According to GGA-PBEsol, tetragonal Hg2SnGeP4 (I-4) (remark: without LO-TO splitting) has a maximum zone-center phonon frequency (no LO-TO splitting) of 358 1/cm.
At the PET-OMAD-S (machine-learned potential) level, monoclinic In2AlBi3 (Cm) (remark: without LO-TO splitting) shows a maximum zone-center phonon frequency (no LO-TO splitting) of 181 1/cm.
According to HSE, rhombohedral Mg4SSeTe2 (R3m) (remark: without LO-TO splitting) has a maximum zone-center phonon frequency (no LO-TO splitting) of 360 1/cm.
According to HSE, tetragonal YNiHgSn2 (I-4m2) (remark: without LO-TO splitting) has a maximum zone-center phonon frequency (no LO-TO splitting) of 214 1/cm.
At the GGA-PBEsol level, rhombohedral Ba2PdSe (R-3m) (remark: without LO-TO splitting) shows a maximum zone-center phonon frequency (no LO-TO splitting) of 120 1/cm.
According to r²SCAN, Al5AsSb4 (R3m) (+1% uniaxial strain along [1-100]) (remark: without LO-TO splitting) has a maximum zone-center phonon frequency (no LO-TO splitting) of 358 1/cm.
According to rVV10, trigonal Hf2SSe2Te (P3m1) (-0.75% uniaxial strain along [11-20]) (remark: without LO-TO splitting) has a maximum zone-center phonon frequency (no LO-TO splitting) of 283 1/cm.
At the r²SCAN level, tetragonal InHCl (I4/mmm) (at 4 GPa) (remark: doubtful: two programs disagree under PBEsol; without LO-TO splitting) shows a maximum zone-center phonon frequency (no LO-TO splitting) of 4324 1/cm.
According to GGA-PBEsol, monoclinic RbO3 (P2_1) (remark: without LO-TO splitting) has a maximum zone-center phonon frequency (no LO-TO splitting) of 1066 1/cm.
At the Stillinger-Weber (force field) level, rhombohedral Cd5Zn3Se4Te4 (R3m) (remark: without LO-TO splitting) shows a maximum zone-center phonon frequency (no LO-TO splitting) of 300 1/cm.
At the MACE-MPA-0 (machine-learned potential) level, rhombohedral Cu5Sn (R32) (remark: without LO-TO splitting) shows a maximum zone-center phonon frequency (no LO-TO splitting) of 220 1/cm.
According to PET-OMat-S (machine-learned potential), tetragonal MgTi2Pd3 (P4/mmm) (remark: without LO-TO splitting) has a maximum zone-center phonon frequency (no LO-TO splitting) of 255 1/cm.
Experimentally, unstrained AgAlO2 (3-layer polytype, R-3m) has a highest zone-centre phonon of 711 cm⁻¹ (powder, Raman). At the r²SCAN level, AgAlO2 (Pna21) (+3.6% shear strain between [001] and [010]) (remark: without LO-TO splitting) shows a maximum zone-center phonon frequency (no LO-TO splitting) of 875 1/cm.
At the MACE-MPA-0 (machine-learned potential) level, tetragonal Y3Rh2Ag (P4/mmm) (remark: without LO-TO splitting) shows a maximum zone-center phonon frequency (no LO-TO splitting) of 163 1/cm.
At the GGA-PBEsol level, Li3BiTe4 (Cmmm) (remark: without LO-TO splitting) shows a maximum zone-center phonon frequency (no LO-TO splitting) of 266 1/cm.
At the HSE level, tetragonal AgCd2InS4 (I-42m) (-4.5% biaxial strain in the (001) plane) (remark: without LO-TO splitting) shows a maximum zone-center phonon frequency (no LO-TO splitting) of 329 1/cm.
According to GGA-PBEsol, LuZnGa2 (P4/mmm) (remark: without LO-TO splitting) has a maximum zone-center phonon frequency (no LO-TO splitting) of 192 1/cm.
According to GGA-PBEsol, BaTiP2 (R-3m) (on the lattice of BaZrP2) (remark: without LO-TO splitting) has a maximum zone-center phonon frequency (no LO-TO splitting) of 271 1/cm.
According to HSE, tetragonal SrNiGe3 (I4mm) (remark: without LO-TO splitting) has a maximum zone-center phonon frequency (no LO-TO splitting) of 234 1/cm.
At the HISS level, Cu3Au-type TaIr3 (remark: without LO-TO splitting) shows a maximum zone-center phonon frequency (no LO-TO splitting) of 199 1/cm.
According to GGA-PBEsol, monoclinic Zr3Ti6CN2 (C2/m) (+2.4% biaxial strain in the (001) plane, other dimensions held) (remark: without LO-TO splitting) has a maximum zone-center phonon frequency (no LO-TO splitting) of 647 1/cm.
At the r²SCAN level, tetragonal YSbV2O8 (I-4m2) (remark: without LO-TO splitting) shows a maximum zone-center phonon frequency (no LO-TO splitting) of 896 1/cm.
According to AM05, cubic AuIn2 (Fm-3m) (+1.6% uniaxial strain along [111]) (remark: without LO-TO splitting) has a maximum zone-center phonon frequency (no LO-TO splitting) of 132 1/cm.
According to GGA-PBEsol, tetragonal AuCu2Zn (P4/mmm) (remark: without LO-TO splitting) has a maximum zone-center phonon frequency (no LO-TO splitting) of 213 1/cm.
At the GGA-PBEsol level, tetragonal Sr3PbSe4 (P4/mmm) (-0.5% biaxial strain in the (001) plane) (remark: without LO-TO splitting) shows a maximum zone-center phonon frequency (no LO-TO splitting) of 155 1/cm.
According to EAM (force field), tetragonal Ta2Pt (I4/mmm) (remark: doubtful: it relaxed to a cell whose proportions differ from the given one's by over 8%; without LO-TO splitting) has a maximum zone-center phonon frequency (no LO-TO splitting) of 133 1/cm.
At the PET-MAD-S 1.6 (machine-learned potential) level, orthorhombic Nb2ZnGa5 (Cmmm) (on the lattice of Hf2ZnGa5) (remark: without LO-TO splitting) shows a maximum zone-center phonon frequency (no LO-TO splitting) of 234 1/cm.
According to GGA-PBEsol, AlB2-type MgB2 (P6/mmm) (+3% shear strain between [1-100] and [11-20]) (remark: without LO-TO splitting) has a maximum zone-center phonon frequency (no LO-TO splitting) of 691 1/cm.
At the r²SCAN level, trigonal RbNaTeCl6 (P312) (-1.2% uniaxial strain along [1-100]) (remark: without LO-TO splitting) shows a maximum zone-center phonon frequency (no LO-TO splitting) of 278 1/cm.
At the GGA-PBEsol level, ferroelectric LiTaO3 (R3c) (+1.5% biaxial strain in the (0001) plane) (remark: without LO-TO splitting) shows a maximum zone-center phonon frequency (no LO-TO splitting) of 901 1/cm.
At the MACE-MPA-0 (machine-learned potential) level, monoclinic In3Ga2P4Sb (Cm) (+0.75% shear strain between [100] and [010]) (remark: without LO-TO splitting) shows a maximum zone-center phonon frequency (no LO-TO splitting) of 335 1/cm.
According to SevenNet-0 (machine-learned potential), orthorhombic ScIn2GaN4 (Pmm2) (remark: without LO-TO splitting) has a maximum zone-center phonon frequency (no LO-TO splitting) of 532 1/cm.